Computed values

Formula  Space group  System  Method  Remark  Result  measured
In2GaAlO6  R3, #146  neutral V_Al center, simulation box of 40 atoms  DFT-PBE  -  average outward displacement of the defect's nearest neighbors 0.240 Å; maximum host-atom displacement 0.292 Å  -
TaMoSe4  Cm  sheet, 1 layer  PBE+D3(BJ)  -  average distance from each atom to its closest neighbor 2.559 Å; thickness between the outermost atoms 3.363 Å; a 3.367 Å; cell length b 5.841 Å  -
ZnAl3C3  R3m  (11-20) surface, 5.1 Å film  DFT (LDA)  -  density of electronic states g(E) within roughly 0.2 eV on either side of the Fermi level 0.167 states/eV per atom  -
(110)-oriented AlAs surface  -  10.0 Å slab  r2SCAN+D3(BJ)  -  ionization energy 5.6 eV  AlAs (F-43m): ionisation energy 6 eV
As2Se3  -  free-standing 2D crystal  DFT (LDA)  -  CBM depth below vacuum 4.6 eV  -
(001)-oriented Mo2Fe surface  Fmmm, #69  19.3 Å slab  DFT-PBE  -  electron spin polarization in an energy window around EF 0.14 %  -
(110)-oriented B2 NiMn surface  -  6.1 Å slab  revPBE  -  work function φ 4.2 eV  -
PtCuAl4  R-3m, #166  neutral C_i center, 24-atom host supercell, chemical potentials taken from the elemental phases  optB86b-vdW  doubtful: it includes the strain energy of another functional's geometry  formation energy E_f 2.5 eV  -
NbTaS2Se2  P3m1, #156  Cl_S center (next to 3 Ta), 1 in every 8 substituted  PBE+D3(BJ)  -  density of electronic states g(E) within roughly 0.4 eV on either side of the Fermi level 0.569 states/eV per atom  -
zinc-blende SnGe  -  -  DFT-r2SCAN  doubtful  density of electronic states g(E) within roughly 0.2 eV on either side of the Fermi level 0.013 states/eV per atom  -
(001)-oriented rutile-type MnF2 surface  -  9.9 Å slab  PBEsol+U  not the ground state  magnetic moment 1.7 μ_B/atom  -
MoO3  R-3m, #166  -  DFT-PBEsol  -  maximum zone-centre vibrational frequency of the computational cell 974.8 cm^-1  -
TiSnS4  Imma, #74  Bi_Sn center, 1 in every 6 substituted  DFT-PBEsol  -  theoretical HOMO-LUMO gap 0.000 eV  -
beta-HgS  F-43m  (110) surface, 22.9 Å film  DFT-HSE06  -  theoretical electronic band gap 0.9 eV  HgS (F-43m): optical gap 0.54 eV (film, absorption edge from transmission and reflection)
(11-20)-oriented GaAlN2 surface  P3m1, #156  7.9 Å slab  DFT (LDA)  -  ionization energy 6.0 eV  -
Cd3S2Te  P3m1, #156  As_Te center, at a (0001) biaxial strain of -3% (ordered structure's axes), site fraction 1/4  DFT (LDA)  -  a 4.100 Å; c lattice constant 10.62 Å; ⟨dNN⟩ (dopant site, 4-fold coordination) 2.542 Å; change in cell volume per atom -0.738 %  -
CdHgZnTe3  Imm2  -  Stillinger-Weber (force field)  -  volume per atom 32 A^3/atom  -
Ge5SiP6  Cm, #8  free-standing 2D crystal, layer count 1  HSE06@PBE  -  theoretical electronic band gap 2.4 eV  -
MnBi2Te4  R-3m, #166  free-standing 2D crystal, layer count 1  DFT (LDA)  -  ionization energy 4.8 eV  -
SiGe  R-3m  (10-10) surface, 6.9 Å film, hydrogen-capped  DFT-r2SCAN  -  ionization energy 5.0 eV  -
(11-20)-oriented InGaAs2 surface  P3m1, #156  10.4 Å slab  r2SCAN+rVV10  -  theoretical electronic band gap 1.3 eV  Ga0.5In0.5As (alloy): band gap 0.8 eV (polycrystal, 100 K, direct, n = 5e16 to 2.5e18 cm-3, photoconductivity)
ReW2O9  P-3m1, #164  -  DFT (LDA)  -  ρ_calc 7.169 g/cm³; average distance from each atom to its closest neighbor 1.877 Å; a 5.343 Å; c lattice constant 6.539 Å; Re–neighbour distance averaged over the 6 closest atoms 1.871 Å; W–neighbour distance averaged over the 6 closest atoms 1.897 Å  -
(11-20)-oriented SnGeSeTe surface  R3m, #160  8.5 Å slab  DFT-PBE  -  ionization energy 4.8 eV  -
NiPS3  C2/m  neutral S-on-Ni antisite, 30-atom cell, from the pure elements  rVV10  -  formation energy E_f 2.7 eV  -
anatase TiO2  I41/amd  -  DFT-HSE06  -  theoretical electronic band gap 3.6 eV  band gap 3.3 eV (anatase, powder, UV-vis diffuse reflectance)
akimotoite (MgSiO3)  R-3  (11-20) surface, 9.4 Å film  HSEsol  -  ionization energy 7.9 eV  -
tetragonal BaWO4  -  neutral V_Ba center, simulation box of 24 atoms  DFT-PBE  doubtful  total magnetic moment per cell 2 μB; max. atomic spin moment ms 0.462 μB  -
zinc-blende InSb  F-43m  (110) surface, 11.5 Å film  DFT-PBEsol  -  CBM depth below vacuum 4.0 eV  electron affinity 4.59 eV (single crystal, (110) face, photoelectric threshold minus gap)
Ga3PAsSb  P3m1  -  DFT-PBEsol  doubtful  single-crystal elastic constant C44 34.11 GPa; Poisson's ratio νH in the Hill approximation 0.264; Vickers hardness HV from an empirical formula 5.546 GPa; polycrystalline longitudinal sound velocity 4.736 km s⁻¹; speed of sound (shear waves, polycrystal) 2.683 km s⁻¹; ΘD (elastic) 309.2 K  -
Cd2SeTe  P3m1, #156  neutral V_Cd center (site 2 of 6), simulation box of 36 atoms  PBE+D3(BJ)  -  theoretical HOMO-LUMO gap 0.000 eV  -
rock-salt PbSe  -  neutral Se_Pb center, simulation box of 32 atoms  PBE0  -  max. atomic spin moment ms 0.847 μB  -
Cu2ClBr  Pmc21  (010) surface, 6.6 Å film  DFT-PBEsol  -  ionization energy 5.1 eV  -